DFT results

HSE run on Rb2Hf(BO3)2 [R-3m, No. 166] finished: theoretical smallest direct gap = 5.77 eV
r²SCAN run on RbCaRu4SiAs3 [I4/mmm] finished: average volume per atom = 20.2 Å³ per atom
r2SCAN+U run on NiFeVO4 [P4122] finished: average volume per atom = 10.4 Å³ per atom
HSE run on SrIBr [Pnma, No. 62] finished: theoretical smallest direct gap = 4.54 eV [expt.: optical gap 5.7 eV (78 K)]
r2SCAN+rVV10 run on KOsF6 [R-3, No. 148] finished: density ρ = 5.11 g/cm³, energy relative to competing phases = -148 meV per atom, atomisation energy per atom = 4.28 eV/atom
r²SCAN run on K2RuO4 [C2/m, No. 12] finished: E_form = -1.48 eV/atom
HSE run on HfONH [Pnma, No. 62] finished: theoretical VBM–CBM gap = 4.30 eV
rev-vdW-DF2 run on LiSbS2 [R-3m, No. 166] finished: theoretical VBM–CBM gap = 0.96 eV